The (010) surface of W2GeSi3 (Amm2) (9.1 Å film) was studied in DFT-PBEsol, where its surface energy equals 2.3 J/m². Within PBE+D3, gamma-Ge3N4 (Fd-3m) is found to have a calculated widest gap near the Fermi level of 2.186 eV and a calculated gap between filled and empty levels of 2.186 eV. Within DFT-PBEsol, platinum at the lithium position (Pt_Li) (site 1 of 3) in Li2MgSi (P-43m) (1/16 substitution) is found to have a substitution energy of -0.9 eV. A neutral tellurium antisite on the platinum site (Te_Pt) in PtNiTe2 (R3m) (28-atom simulation cell) was studied in PBE+D3(BJ), where its mean outward shift of the defect site's first shell of neighbours equals 0.173 Å and its largest shift of a host atom equals 0.327 Å. Within DFT-r2SCAN, a sheet of SnGeBi2Sb2Se8 (remark: doubtful: it includes the strain energy of another functional's geometry) is found to have an energy of mixing from SnGeBi4Se8 and SnGeSb4Se8 as such sheets of 1.794 meV/atom. Within DFT-PBE, gold at the tin position (Au_Sn) in Pb2SnSe3 (P-3m1) (1/4 substitution) (remark: doubtful) is found to have a substitution energy of 1.7 eV. Within DFT-r2SCAN, a neutral missing selenium atom (v_Se) (site 3 of 6) in HgZn5Se6 (Pm) (24-atom simulation cell) is found to have a mean outward shift of the defect site's first shell of neighbours of -0.172 Å and a largest shift of a host atom of 0.960 Å. Within DFT-r2SCAN, TlPbI3 (thallium lead iodide) (Cmcm) is found to have a volume of 42 Å³ per atom. As measured, TlPbI3 (Cmcm) has a volume of 40.81 Å³/atom (diffraction).